DFT results

Task: estimate the r2SCAN+U+rVV10 result for SrFeGaO4 (P2/m).
Answer: formation energy per atom -2.21 eV atom⁻¹

Q: What does r2SCAN+U give for Ba3Co2O6 (I4/mmm)?
A: The formation energy per atom is -2.18 eV atom⁻¹.

Task: estimate the PBE result for BaMgAg (No. 62).
Answer: formation energy per atom -0.23 eV atom⁻¹

Task: estimate the r2SCAN+rVV10 result for Tl2PbZrS4 (No. 15).
Answer: formation energy per atom -1.06 eV atom⁻¹

Task: estimate the PBE result for L12 Ti3Al.
Answer: formation energy per atom -0.26 eV atom⁻¹
Measurements on Ti3Al (P63/mmc) find a formation enthalpy of -101.2 kJ/mol (from fcc Al and alpha-Ti).

Q: What does PBE give for WRh3 (No. 194)?
A: The formation energy per atom is -0.28 eV atom⁻¹.

Task: estimate the PBE result for La2Cu2In (No. 127).
Answer: formation energy per atom -0.35 eV atom⁻¹

Q: What does r2SCAN+rVV10 give for NaCa2GdTe4 (I4/mmm)?
A: The formation energy per atom is -1.72 eV atom⁻¹.

Task: estimate the r2SCAN+rVV10 result for RbNaSb2O6 (No. 12).
Answer: formation energy per atom -1.77 eV atom⁻¹

Task: estimate the r2SCAN result for EuNiGe (No. 14).
Answer: formation energy per atom -0.62 eV atom⁻¹

Task: estimate the r2SCAN+rVV10 result for MnSiTe3 (No. 148).
Answer: formation energy per atom -0.29 eV atom⁻¹

Task: estimate the r2SCAN+U result for Pb2Mn2CrO9 (No. 2).
Answer: formation energy per atom -1.73 eV atom⁻¹

Q: What does r2SCAN+rVV10 give for ScZn3P3 (R3m)?
A: The formation energy per atom is -0.66 eV atom⁻¹.

Q: What does r2SCAN+rVV10 give for Tl2PtCl4 (No. 123)?
A: The formation energy per atom is -0.97 eV atom⁻¹.

Q: What does PBE0 give for RbTeF5 (No. 107)?
A: The formation energy per atom is -2.44 eV atom⁻¹.

Task: estimate the HSE06 result for Na5CoO4F2 (No. 2).
Answer: formation energy per atom -1.75 eV atom⁻¹

Q: What does r2SCAN give for ScZr3As4 (No. 123)?
A: The formation energy per atom is -1.36 eV atom⁻¹.

Task: estimate the HSE06 result for LaNbO4 (I41/a).
Answer: formation energy per atom -3.27 eV atom⁻¹

Q: What does r2SCAN+rVV10 give for SrBiO2Cl (No. 107)?
A: The formation energy per atom is -2.26 eV atom⁻¹.

Q: What does r2SCAN give for scheelite-type LiGdW2O8 (No. 82)?
A: The formation energy per atom is -2.71 eV atom⁻¹.

Task: estimate the PBE result for Cs3Tl2In (I4/mmm).
Answer: formation energy per atom -0.08 eV atom⁻¹

Task: estimate the r2SCAN result for Cs3Ta(O2)4 (No. 121).
Answer: formation energy per atom -1.57 eV atom⁻¹

Q: What does r2SCAN+D4 give for S2O3F4 (No. 1)?
A: The formation energy per atom is -1.58 eV atom⁻¹.

Q: What does r2SCAN+rVV10 give for Ba2EuBiO6 (No. 148)?
A: The formation energy per atom is -2.56 eV atom⁻¹.

Q: What does r2SCAN give for inverse spinel CuGa2O4 (No. 74)?
A: The formation energy per atom is -1.68 eV atom⁻¹.
When CuGa2O4 (Fd-3m) is measured, the formation enthalpy is -1228 kJ/mol (298 K).

Task: estimate the r2SCAN+U result for FeTiSiO5 (Cc).
Answer: formation energy per atom -2.77 eV atom⁻¹

Task: estimate the r2SCAN+rVV10 result for LuCuOSe (No. 129).
Answer: formation energy per atom -2.15 eV atom⁻¹

Task: estimate the r2SCAN+U result for LaCrO3 (No. 167).
Answer: formation energy per atom -3.20 eV atom⁻¹
Experiment gives LaCrO3 (Pnma) a formation enthalpy of -1536 kJ/mol (298.15 K, from solid-state cell emf measured at 875-1175 K).

Task: estimate the r2SCAN result for PbEuZr2O6 (No. 44).
Answer: formation energy per atom -3.13 eV atom⁻¹

Task: estimate the r2SCAN result for Ba2CaTeO6 (Fm-3m).
Answer: formation energy per atom -2.63 eV atom⁻¹

Task: estimate the r2SCAN result for LiTlF2 (P4/nmm).
Answer: formation energy per atom -2.47 eV atom⁻¹

Task: estimate the r2SCAN result for LuScZrO5 (No. 9).
Answer: formation energy per atom -3.75 eV atom⁻¹